Simulation summary

| crystal | symmetry | system | theory | theoretical band gap [eV] | measured |
|---|---|---|---|---|---|
| zinc blende silicon carbide | - | - | HSE | 2.26 | band gap 2.3 eV |
| RhPd | P4/mmm | (110) surface, 11.5 Å film | GGA-PBEsol | 0.00 | - |